K4CdBi2 (space group R-3m), neutral bismuth-site vacancy, 28 atoms/cell by B1WC → calculated widest gap near the Fermi level 0.758 eV, net spin moment of the cell 1 μB, largest spin moment on one atom 0.055 μB
rock-salt strontium oxide (space group Fm-3m), substitutional indium on the strontium site, 1 of 16 replaced by r²SCAN → calculated widest gap near the Fermi level 1.815 eV, calculated gap between filled and empty levels 0.000 eV [expt.: undoped SrO (Fm-3m): band gap 5.7 eV]
B6P5Sb (space group Cm), neutral copper at an interstitial site, 48 atoms/cell by HSE → calculated widest gap near the Fermi level 1.170 eV, calculated gap between filled and empty levels 0.000 eV
CaMnF5 (space group C2/c), substitutional magnesium on the manganese site, 1 of 4 replaced by r2SCAN+rVV10 (remark: not the ground state) → calculated widest gap near the Fermi level 1.112 eV, calculated gap between filled and empty levels 0.348 eV
SrHgGeSe4 (space group Ama2) by HSE → calculated widest gap near the Fermi level 2.069 eV, calculated gap between filled and empty levels 2.069 eV [expt.: band gap 2.42 eV (powder)]
LaTiNbO6 (space group C2), F substituting for O (site 2 of 6), 1 in 24 by HSE → calculated widest gap near the Fermi level 3.257 eV, calculated gap between filled and empty levels 1.802 eV, net spin moment of the cell 1 μB, largest spin moment on one atom 0.578 μB
NaAuC2 (space group P4/mmm), substitutional silver on the gold site, 1 of 16 replaced by HSE → calculated widest gap near the Fermi level 2.024 eV, calculated gap between filled and empty levels 2.024 eV
ordered In0.25Al0.75P0.25As0.75 (space group Pmm2) by DD-RSH-CAM → calculated widest gap near the Fermi level 2.006 eV, calculated gap between filled and empty levels 2.006 eV
KLiZnO2 (space group C2/m) by PBE0 → calculated widest gap near the Fermi level 4.668 eV, calculated gap between filled and empty levels 4.668 eV
ordered PbS0.4Se0.2Te0.4 (space group C2), substitutional arsenic on the sulfur site (site 1 of 2), 1 of 6 replaced by HSE → calculated widest gap near the Fermi level 0.701 eV, calculated gap between filled and empty levels 0.000 eV
rhombohedral LAO (space group R-3c), substitutional scandium on the lanthanum site, 1 of 8 replaced by AM05 → calculated widest gap near the Fermi level 3.908 eV, calculated gap between filled and empty levels 3.908 eV [expt.: undoped LaAlO3 (R-3c): band gap 5.6 eV (single crystal, optical measurement)]
In3GaAl4As8 (space group Pm) by DD-r2SCANH → calculated widest gap near the Fermi level 1.710 eV, calculated gap between filled and empty levels 1.710 eV